Computed values

Q: What does DFT-PBE give for ordered In₀.₄Ga₀.₄Al₀.₂Sb [Cm]?
A: The volume is 33 A^3/atom.

Task: estimate the SCC-DFTB (tight binding) result for a (111)-oriented surface of silver (Ag) [Fm3̄m] (14.4 Å thick film).
Answer: surface energy σ 1.0 J/m2
Experiment gives Ag (Fm-3m) a mean surface energy of 1.14 J/m² (crystal-vapour).

Task: estimate the GLLB-SC result for a (110)-oriented surface of zinc-blende Si₀.₅Ge₀.₅ [F4̄3m] (3.9 Å slab, dangling bonds saturated with H).
Answer: calculated E_g 3.3 eV
Measurements on Si0.5Ge0.5 (alloy, amorphous) find an optical gap of 1.43 eV (film, hydrogenated a-Si,Ge:H, about 50 at.% Ge, magnetron sputtered, Tauc plot).

Q: What does DFT-r2SCAN give for Li₄S₃O [P3m1] (remark: doubtful: it includes the strain energy of another functional's geometry)?
A: The excess enthalpy over a mechanical mixture of P63/mmc LiO and P63/mmc LiS is 59.07 meV atom⁻¹.

Q: What does DFT-PBE give for a (112̄0)-oriented surface of CuPt-ordered Ga₀.₅Al₀.₅As (6.0 Å thick film)?
A: The ionisation energy is 5.2 eV.

Q: What does AM05 give for neutral antisite Sc on the Y sublattice in YScIn₂N₄ [R3̄m] (32-atom supercell, referenced to the pure elements) (remark: doubtful: it includes the strain energy of another functional's geometry)?
A: The energy of formation is 0.0 eV.

Q: What does HSE06@PBE give for a freestanding sheet of ordered In₀.₅Ga₀.₅S [R3m] (3 monolayers)?
A: The calculated minimum vertical band gap is 1.957 eV.

Task: estimate the DFT (LDA) result for a (001) slab of titanium dioxide (TiO₂) (thickness ≈ 9 Å, S substituted for the outermost O).
Answer: conduction band minimum below the vacuum level 5.8 eV

Task: estimate the rev-vdW-DF2 result for WVS₄ [Pmmn].
Answer: volume 17 A^3/atom

Task: estimate the DFT-PBEsol result for ordered Cd₀.₅Mg₀.₅Al₁.₅Ga₀.₅O₄ [R3m].
Answer: volume 10 A^3/atom

Task: estimate the SevenNet-l3i5 (machine-learned potential) result for the (110) surface of γ-CuI [F-43m] (19.0 Å film).
Answer: surface energy σ 0.1 J/m2

Task: estimate the revTPSS result for a neutral Al vacancy defect in ordered Cd₀.₅Zn₀.₅Al₂O₄ [F4̄3m] (periodic cell with 28 atoms).
Answer: total spin moment m_s of the cell 3 μ_B and highest spin magnetic moment among all atomic sites 0.443 μ_B

Q: What does DFT-PBEsol give for a (100)-oriented surface of Ti₄CN [I4̄m2] (6.2 Å thick film)?
A: The average nearest-neighbor distance is 2.033 Å, the vertical distance between the film's topmost and bottommost nuclei is 4.389 Å and the minimum interatomic distance is 1.976 Å.

Q: What does DFT (LDA) give for V₂MoO₈ [Cm]?
A: The directionally averaged hole effective mass (harmonic mean) is 2.693 m_0.

Task: estimate the DFT-PBE result for M'-YTaO4 [P2/c].
Answer: a 5.147 Å, length of lattice vector b 5.534 Å, cell length c 5.333 Å and lattice parameter β (conventional cell) 96.53 degrees
Experimentally, YTaO4 (P2/c) has a = 5.109, c = 5.296 Å (powder, synchrotron X-ray diffraction, on the paper's own axes).

Q: What does DFT (LDA) give for a freestanding sheet of 1T-SnSSe (4 monolayers) (remark: doubtful)?
A: The ionisation energy is 5.8 eV.